Simulation summary

PET-OMat-S (machine-learned potential) run on TaNbN₂ (P3m1), at 5 GPa finished: volume = 13.1 A^3/atom
PBEsol run on CdZnTe₂ (P4/mmm) finished: volume = 24.8 A^3/atom
PET-MAD-S 1.6 (machine-learned potential) run on Cd₂HfGeO₆ (R3) finished: volume = 12.2 A^3/atom
PBE run on Cu7Zn (P2/m), -0.8% biaxial strain in the (001) plane finished: volume = 12.1 A^3/atom
PBE run on YNi4As2 (P42/mnm) finished: volume = 14.1 A^3/atom
PET-OMat-S (machine-learned potential) run on PbVN2F2 (Pm) finished: volume = 15.4 A^3/atom
r2SCAN run on Al₃N₂P (P3m1) finished: volume = 13.2 A^3/atom
PET-OMAD-S (machine-learned potential) run on ZrTi₃O₈ (C2/m) finished: volume = 10.9 A^3/atom
MEAM (force field) run on Mn (Fmmm), at 10 GPa finished: volume = 11.7 A^3/atom; vs lab value: Mn (I-43m) at ambient pressure: volume = 12.21 Å³/atom (298 K, diffraction)
r2SCAN run on MgZn₇O₈ (P3m1) finished: volume = 11.8 A^3/atom
EAM (force field) run on Fe₂Ni₃Ag₃ (P4mm) (remark: doubtful: it relaxed to a cell whose proportions differ from the given one's by over 8%) finished: volume = 13.8 A^3/atom
SevenNet-l3i5 (machine-learned potential) run on NaMgF₃ (Pnma), +1.5% uniaxial strain along [100] finished: volume = 11.8 A^3/atom; vs lab value: unstrained NaMgF3 (Pnma): volume = 11.28 Å³/atom (diffraction)
PBEsol run on Ru (Fm3̄m) finished: volume = 13.4 A^3/atom; vs lab value: Ru (P63/mmc): volume = 13.55 Å³/atom (diffraction)
LDA run on TiZn₂ (Fd3̄m) finished: volume = 13.9 A^3/atom; vs lab value: TiZn2 (P63/mmc): volume = 15.19 Å³/atom (diffraction)
PBE run on Ti₂ZrMoSi₄ (C2/m) finished: volume = 15.9 A^3/atom
MACE-MPA-0 (machine-learned potential) run on Na₂InCrO₄ (C2/m), +1.5% biaxial strain in the (001) plane finished: volume = 12.2 A^3/atom